Task: estimate the MACE-MPA-0 (machine-learned potential) result for cubic Ca6HfSe2S6 (Fm-3m).
Answer: incompressibility 49 GPa

Task: estimate the PET-OMAD-S (machine-learned potential) result for orthorhombic PbGeSi4 (Imm2).
Answer: incompressibility 67 GPa

Q: What does PET-OMAD-S (machine-learned potential) give for monoclinic Sr2CdPbTe4 (P2/m)?
A: The incompressibility is 39 GPa.

Q: What does PET-OMAD-S (machine-learned potential) give for trigonal GaAl2BAs4 (P3m1)?
A: The incompressibility is 76 GPa.

Task: estimate the DFT (LDA) result for Y3Sb2Te (P-3m1).
Answer: incompressibility 70 GPa

Task: estimate the PET-MAD-S 1.6 (machine-learned potential) result for monoclinic NaAuPbTe2 (P2/c).
Answer: incompressibility 26 GPa

Q: What does PET-MAD-S 1.6 (machine-learned potential) give for monoclinic Y5ScN6 (C2/m)?
A: The incompressibility is 150 GPa.

Task: estimate the MACE-MPA-0 (machine-learned potential) result for Na5InO4 (C2/m).
Answer: incompressibility 44 GPa

Q: What does MACE-MPA-0 (machine-learned potential) give for tetragonal TiNiCu2 (P4/nmm)?
A: The incompressibility is 145 GPa.

Q: What does PET-MAD-S 1.6 (machine-learned potential) give for BaZn2SiGe (Imm2)?
A: The incompressibility is 55 GPa.

Task: estimate the DFT-PBEsol result for tetragonal ZrV2N (P4/nmm).
Answer: incompressibility 220 GPa

Task: estimate the DFT-PBEsol result for W4C3 (R3m).
Answer: incompressibility 369 GPa

Task: estimate the PET-OMat-S (machine-learned potential) result for HfRhSi2 (Pmn21).
Answer: incompressibility 169 GPa

Measurements on BaZnAsF (P4/nmm) find a bulk modulus of 56 GPa (powder, synchrotron XRD in a diamond anvil cell to 17.5 GPa).
Q: What does PET-OMAD-S (machine-learned potential) give for tetragonal BaZnAsF (P4/nmm)?
A: The incompressibility is 51 GPa.

Q: What does DFT-PBEsol give for Sr2RuAuSi2 (P-4m2)?
A: The incompressibility is 34 GPa.

In the lab, InTaO4 (P2/c) shows a bulk modulus of 179 GPa (powder, X-ray diffraction under pressure).
Q: What does DFT-PBEsol give for wolframite-type indium tantalate?
A: The incompressibility is 181 GPa.